LDA predicts that LaScGa2 [P4/mmm] (+1% [001] uniaxial strain) has a DOS near EF (about ±0.2 eV) of 0.595 states/eV per atom, a Fermi velocity averaged over the Fermi surface of 3.656 10⁵ m/s, an E_strained − E_unstrained of 0.558 meV atom⁻¹ and a longitudinal stress in uniaxial tension (+) or compression (−) of 0.837 GPa.
r2SCAN gives In4NP3 [Cm] a ΔHf of -0.21 eV atom⁻¹.
r2SCAN gives Sr2CaAg3 [P4/mmm] an out-of-plane (c-axis) ρλ product of 13.31 10⁻¹⁶ Ω m².
r2SCAN predicts that HgScOSe [C2/m] has a cell volume per atom of 19.3 Å3/atom.
LDA predicts that Mg2NiN2 [Fmmm] has a net magnetization of 0.00 μ_B/atom.
PBEsol gives Pt3Au2 [P-3m1] a DOS near EF (about ±0.2 eV) of 0.964 states/eV per atom, an isotropic shear modulus μ (Hill approximation) of 48.51 GPa, an E_VRH of 136.3 GPa, an elastic constant C11 of 361.3 GPa, an elastic constant C12 of 200.1 GPa and an elastic constant C13 of 178.3 GPa.
PBEsol predicts that Mg2Hg2SeTe3 [P-4m2] has a θD from elastic constants of 153.0 K.
PBEsol gives B3N2P [I-4m2] a bulk modulus B0 of 274 GPa.
r2SCAN predicts that ZrNbGa2Sb2 [P4mm] has a ΔHf of -0.40 eV atom⁻¹.
HSE06 gives YScIn2N4 [P4mm] a calculated Eg (direct) of 1.709 eV.
PBEsol predicts that Ga5AlP4Sb2 [Pmm2] (+0.75% biaxial strain in the (001) plane) has an E_strained − E_unstrained of 0.908 meV atom⁻¹ and an average in-plane stress (σxx + σyy)/2 (tensile > 0) of 0.847 GPa.
PBEsol gives ZrNi2P2 [P-3m1] a bulk modulus B0 of 176 GPa.
PBEsol predicts that LaFeGa5 [P4/mmm] (on the lattice of ScFeGa5) (remark: without LO-TO splitting) has a top zone-centre optical mode of 321 1/cm.
PBEsol gives Hf2Zr2O [P-3m1] a DOS near EF (about ±0.2 eV) of 0.835 states/eV per atom.
PBEsol+SOC gives Fe4Al3Ge [Im-3m] a net magnetization of 0.21 μ_B/atom.
optB88-vdW predicts that TaNbCo4Al6 [I4/mmm] (+0.5% biaxial strain in the (100) plane) has a calculated VBM–CBM gap of 0.00 eV.
HSE12s predicts that Ag2TaAsO6 [P-1] has a calculated VBM–CBM gap of 3.53 eV.
r2SCAN predicts that Ti4PtCu [Cmmm] has a cell volume per atom of 15.6 Å3/atom.
In the lab, KRb2BiF6 (Fm-3m) shows a volume of 20.56 Å³/atom (diffraction). PBEsol gives KRb2BiF6 [R3] a cell volume per atom of 21.6 Å3/atom.
r²SCAN+D4 predicts that ZnLuNO [Pmma] has an electron band mass of 0.26 m₀.
PBEsol gives ordered Sc3Al0.5Ga0.5Si2 [C2/m] a bulk modulus B0 of 98 GPa.
rev-vdW-DF2 predicts that In2SnTeO8 [Cmmm] (at a pressure of 2 GPa) has a cell volume per atom of 12.5 Å3/atom.
PBEsol gives Ag3SO4F [P-43m] (-3% [110] uniaxial strain) a cell volume per atom of 13.6 Å3/atom.
r2SCAN predicts that ZrCuSn [P6_3mc] ((0001) in-plane biaxial strain of +1%) (remark: without LO-TO splitting) has a top zone-centre optical mode of 202 1/cm.
Hartree-Fock predicts that Ba2RhVO6 [Fm-3m] has a cell volume per atom of 12.6 Å3/atom.
HSE06 predicts that Ga2AlP3 [Pmm2] has a calculated VBM–CBM gap of 2.27 eV.
LDA gives rock-salt PbS ((111) in-plane biaxial strain of +2%) an E_strained − E_unstrained of 4.722 meV atom⁻¹ and an average in-plane stress (σxx + σyy)/2 (tensile > 0) of 1.596 GPa.
HSE06 gives Cd3InGa2P3Se3 [Cm] a ρ_calc of 5.079 g/cm3, an average nearest-neighbor distance of 2.482 Å, a lattice constant a of 7.087 Å, a b-axis length of 12.28 Å, a unit-cell parameter c of 7.312 Å and an angle β between the conventional lattice vectors a and c of 108.8 deg.
MACE-MPA-0 (machine-learned potential) predicts that GaAl2As2Sb [Pm] has a ΔHf of -0.34 eV atom⁻¹.
PBEsol gives GaAl2PAs2 [I-4m2] a total (electronic + ionic) dielectric constant of 12.4.
MS-PBEl gives Ba2CdWO6 [I4/m] a cell volume per atom of 15.0 Å3/atom.
HSEsol gives Al3B2P3As2 [R3m] (biaxially strained by +1.5% in the (0001) plane, cell otherwise fixed) a calculated VBM–CBM gap of 1.21 eV.